formula & symmetry & case & functional & remark & volume [Å³ per atom] & measured \\
\hline
ordered Zr$_{0.25}$Ti$_{0.75}$O$_2$ & Cm & (010) plane strained biaxially by +1.5% & rigid-ion Morse (force field) & - & 12.4 & - \\
NbIrSi2 & P21/m & at 6 GPa & PBEsol & - & 13.8 & - \\
tetragonal BaCaZr2O6 & P4/mmm, #123 & - & LAK & - & 14.7 & - \\
Fe$_7$Cr$_6$Hf$_{13}$ & R$\bar{3}$m & - & PBE & - & 16.1 & - \\
H$_2$TaSbS$_6$ & R3 & - & PBE+D3(BJ) & - & 17.5 & - \\
Ta2AsP & Imm2 & -1% biaxial strain in the (001) plane & vdW-DF-C09 & - & 16.3 & - \\
WZrO$_5$ & I4mm & at 7.5 gigapascals & MACE-MPA-0 (machine-learned potential) & - & 18.6 & - \\
HfAl$_2$CaO$_6$ & Pmma & Pmma ordered phase, 33% dissimilar pairs & SevenNet-0 (machine-learned potential) & - & 10.1 & - \\
ordered AlSb$_{0.25}$As$_{0.75}$ & Pmm2 & - & r²SCAN & - & 24.4 & - \\
Hg$_7$S$_6$Se & R3m & - & SevenNet-l3i5 (machine-learned potential) & - & 27.6 & - \\
NiIrV$_2$Si$_2$ & R3m & - & PET-OMat-S (machine-learned potential) & - & 14.8 & - \\
Ta6CN2 & C2/m & -1.2% biaxial strain in the (001) plane & r²SCAN & - & 13.4 & - \\
CoLuCa$_2$O$_5$ & Ima2 & - & PBE+U & - & 13.9 & - \\
SnS & Pnma & -3% biaxial strain in the (100) plane & PBEsol & - & 22.5 & unstrained SnS (Pnma): volume = 24.31 Å³/atom (diffraction) \\
Ti$_3$SrBa$_2$O$_9$ & Pm & (001) plane strained biaxially by +1.2% & MACE-MPA-0+D3(BJ) (machine-learned potential) & - & 12.8 & - \\
NiPtFe$_2$ & Cmmm & - & PBEsol & - & 12.3 & - \\
ordered PdSi$_{0.5}$Ge$_{0.5}$ & Pmc2$_1$ & - & SevenNet-0 (machine-learned potential) & - & 15.7 & - \\
PdCo & P3m1 & - & MACE-MPA-0 (machine-learned potential) & - & 13.4 & - \\
SnCSi6 & R3m & - & PET-MAD-S 1.6 (machine-learned potential) & - & 18.7 & - \\
fluorite-type tin(IV) oxide & Fm$\bar{3}$m & - & r²SCAN & - & 10.9 & SnO2 (P42/mnm): volume = 11.92 Å³/atom (diffraction) \\
WMoCo6 & P-6m2 & +0.5% biaxial strain in the (0001) plane & PET-OMat-S (machine-learned potential) & - & 11.6 & - \\
PtHf$_4$S$_2$Se$_8$ & P3m1 & - & PBE+D3(BJ) & - & 23.1 & - \\
ordered Cd$_{0.5}$Zn$_{0.5}$S & P3m1 & - & PBE+D3(BJ) & - & 22.5 & - \\
rock-salt lithium chloride & Fm$\bar{3}$m & +2% [111] uniaxial strain & r²SCAN & doubtful & 17.0 & unstrained LiCl (Fm-3m): volume = 17.00 Å³/atom (diffraction) \\